Simulation summary

Formula	Symmetry	System	experiment	Method	Remark	Result
HgMg2Se4Zn(100) surface	#121	5.9 Å film	-	DFT-HSE06	-	electron affinity 4.81 eV
MgTe	#136	-	MgTe (P63mc): volume 33.00 Å³/atom (diffraction)	DFT-r2SCAN	-	average volume per atom 35.1 Å3/atom
Cs2Te3	#71	-	-	LAK	doubtful: it includes the strain energy of another functional's geometry	formation energy -0.85 eV per atom
CCo4Ga2Mn2	-	(101) slab, about 8 Å thick (on the ordered crystal's own axes), with Rh for the outermost Co	-	DFT-HSE06	-	DOS near E_F (about ±0.2 eV) 0.247 states/eV per atom; spin polarization ratio near the Fermi energy 1.84 %; maximum atom-resolved spin moment 3.627 μB
In2TeMoO8	Cmmm	(010) surface, 10.4 Å film	-	HISS	-	theoretical minimum direct energy gap 1.221 eV
Mn3N2	#123	Fe on the Mn site (FeMn) (5-fold site), 1 in 24	-	DFT-PBEsol	-	DOS near E_F (about ±0.4 eV) 0.671 states/eV per atom; spin polarization ratio near the Fermi energy 4.27 %; total magnetic moment per cell 0.480 μB; maximum atom-resolved spin moment 2.478 μB
Co2Fe5Ni5	#12	-	-	MACE-MPA-0 (machine-learned potential)	-	incompressibility 174 GPa
I5In4Rb	-	(100) slab, about 11 Å thick ({310} on the underlying cubic axes)	-	HSEsol	-	E_vac − E_VBM 4.95 eV
BrHIY	-	isolated sheet	-	HISS	doubtful	electron affinity 2.30 eV
InMnV6	#200	neutral vanadium-on-In antisite, 32-atom cell	-	DFT-PBEsol	-	DOS near E_F (about ±0.4 eV) 0.994 states/eV per atom
Ag3IrY4(110) surface	#123	7.4 Å film	-	DFT-HSE06	-	work function φ 3.26 eV
Cl4HgIn2Pb(010) surface	#12	8.7 Å film	-	DFT-r2SCAN	-	theoretical energy band gap 2.32 eV
Cr2MnO8Te(010) surface	#65	9.6 Å film	-	r²SCAN+rVV10	not the ground state	surface energy σ 1.12 J/m²
Mn2Fe5Al	I4/mmm	-	-	PBEsol+SOC	-	DOS near E_F (about ±0.2 eV) 1.250 states/eV per atom; maximum atom-resolved spin moment 2.401 μB; largest single-atom μ_orb (magnitude) 0.050 μB
SiTiZr(001) surface	#139	14.7 Å film	-	DFT-PBEsol	-	surface energy σ 2.00 J/m²
Cd4Te5Zn(100) surface	#82	20.2 Å film	-	PET-OMAD-S (machine-learned potential)	-	surface energy σ 0.50 J/m²
Cu2GeTe3	Cc	neutral Te vacancy (site 3 of 3), 36-atom cell, from the pure elements	-	PET-OMat-S (machine-learned potential)	-	defect formation enthalpy ΔH_f 1.34 eV
Co2FeSi	Fm-3m	Rh substituting for Fe, 1 in 8	-	DFT-r2SCAN	-	DOS near E_F (about ±0.4 eV) 0.343 states/eV per atom; spin polarization ratio near the Fermi energy -13.98 %; maximum atom-resolved spin moment 3.006 μB
TaSnS4	C2/m	-	-	mBEEF	-	DOS near E_F (about ±0.4 eV) 0.317 states/eV per atom
La2RhSn4(110) surface	#38	6.5 Å film	-	BEEF-vdW	doubtful: it includes the strain energy of another functional's geometry	surface energy σ 0.76 J/m²
GaS6Y3	#36	Sn on the Ga site (SnGa), 1 in 4	-	r²SCAN+D3(BJ)-ATM	-	total magnetic moment per cell 1 μB; maximum atom-resolved spin moment 0.212 μB
La2O6RuSr	#148	Cl on the O site (ClO), 1 in 24	-	DFT-r2SCAN	-	total magnetic moment per cell 7 μB; maximum atom-resolved spin moment 1.333 μB
FGeSr(11-20) surface	#166	8.1 Å film	-	DFT-r2SCAN	-	surface energy σ 0.67 J/m²
As2Mo(110) surface	#12	9.1 Å film	-	DFT-HSE06	doubtful: it includes the strain energy of another functional's geometry	surface energy σ 1.26 J/m²
S3Se4Sn4Te	#6	neutral S-on-Sn antisite (SSn) (next to 4 S and 2 Se), 24-atom cell	-	HSE06+D3(BJ)	-	theoretical largest energy gap near the Fermi level 0.349 eV; theoretical energy separation between the highest filled and lowest empty states 0.349 eV
Bi2La2PSc2(100) surface	#139	12.1 Å film	-	DFT-HSE06	-	work function φ 3.12 eV
AsBi3S3	#11	neutral vacancy on the Bi sublattice (VBi) (next to 1 As and 6 S), 28-atom cell, from the pure elements	-	DFT-PBEsol	-	defect formation enthalpy ΔH_f 3.93 eV
O2Si	#182	Li on the Si site (LiSi), 1 in 12	-	MACE-MPA-0+D3(BJ) (machine-learned potential)	-	energy of substitution 10.25 eV
Cd3CsLiO4	#8	-	-	DFT-HSE06	doubtful: it includes the strain energy of another functional's geometry	formation energy -1.19 eV per atom
In2SnTi5(100) surface	#139	10.3 Å film	-	DFT-r2SCAN	-	work function φ 4.20 eV
T′-La2CuO4	I4/mmm	-	-	HISS	-	DOS near E_F (about ±0.4 eV) 0.091 states/eV per atom
Hg8S6SeTe	#6	-	-	DFT-r2SCAN	doubtful	formation energy -0.19 eV per atom